DFT results

DFT (r2SCAN) run on Zn2CdS3 [Cmc2_1, orthorhombic], (100) face, t_film = 5.9 Å finished: calculated band gap = 3.11 eV
PBE+D3(BJ) run on γ-gallium selenide [R3m, rhombohedral], nanosheet, 1 ML finished: calculated band gap = 2.04 eV [experiment: GaSe (R3m): band gap 3.0 eV (film, doped, 2 layers, 77 K, Scanning tunnelling spectroscopy)]
PBE+D3 run on antifluorite Li2Se [Fm-3m], (111) surface, 3.4 Å film finished: calculated band gap = 3.02 eV
HSE06@PBE run on Mg2ZnO3 [Immm], (010) surface, 8.5 Å film finished: calculated band gap = 4.22 eV
HSE06@PBE run on paraelectric lithium niobate finished: calculated band gap = 4.45 eV [experiment: LiNbO3 (trigonal, R3c): band gap 4.2 eV (single crystal)]
SCAN run on HfZrS4 [I-4m2, tetragonal], (100) face, t_film = 10.1 Å finished: calculated band gap = 1.25 eV
HSE06@PBE run on Na6ZnSe3S [P6_3mc, hexagonal] finished: calculated band gap = 2.83 eV
HSEsol run on zinc-blende CdS [F-43m], (110) surface, 12.4 Å film finished: calculated band gap = 2.36 eV [experiment: bulk CdS (sphalerite, F-43m): band gap 2.42 eV (298 K)]